| compound | space group | case | theory | volume [Å³/atom] | experiment |
|---|---|---|---|---|---|
| B1 N1 | Fmm2, #42 | -1.2% uniaxial strain parallel to [100] | r2SCAN+rVV10 | 8.8 | unstrained B1 N1 (F-43m): volume = 5.91 Å³/atom (diffraction) |
| Al1 As3 In3 P1 | P3m1, #156 | - | DFT (LDA) | 25.3 | - |
| Au2 Li1 | P-3m1, #164 | - | SevenNet-l3i5 (machine-learned potential) | 16.7 | - |
| Al1 Ga1 In2 Se6 | P-6m2, #187 | - | DFT-PBEsol | 24.3 | - |
| fluorite-type PtAl2 | Fm-3m | - | DFT-PBEsol | 17.1 | volume = 17.20 Å³/atom (diffraction) |
| C2 Mo1 Ta1 | P-6m2, #187 | - | LAK | 12.8 | - |
| Co3 Ir2 Si10 | R-3m, #166 | (010) in-plane biaxial strain of -1.6% | DFT-r2SCAN | 13.3 | - |
| half-Heusler LaPtBi | F-43m | - | DFT-PBE | 28.2 | - |
| As3 Ga4 P1 | Pc, #7 | (010) in-plane biaxial strain of +3% | PET-OMat-S (machine-learned potential) | 24.1 | - |
| ZrTi3O8 | P-4m2 | -1.5% uniaxial strain along [001] | GFN1-xTB (tight binding) | 10.9 | - |
| In3 N8 V3 | Pm, #6 | - | DFT-PBE | 15.0 | - |
| TiSn2S4Se2 | P3m1 | - | PBE+D3(BJ) | 22.2 | - |